First-principles data

Crystal  Space group  System  Theory  Atomic volume [Å^3/atom]  experiment
hexagonal BN  P-6m2, No. 187  -1.5% (0001) biaxial strain  optB88-vdW  8.6  unstrained BN (F-43m): volume = 5.91 Å³/atom (diffraction)
tetragonal Ta2TiC3  I4/mmm, No. 139  -  MACE-MPA-0 (machine-learned potential)  10.8  -
tetragonal Ta2Co  I4/mcm, No. 140  -  DFT (PBEsol)  15.0  volume = 15.49 Å³/atom (diffraction)
diamond cubic Si  -  -  GFN1-xTB (tight binding)  22.0  volume = 20.02 Å³/atom (298 K, diffraction)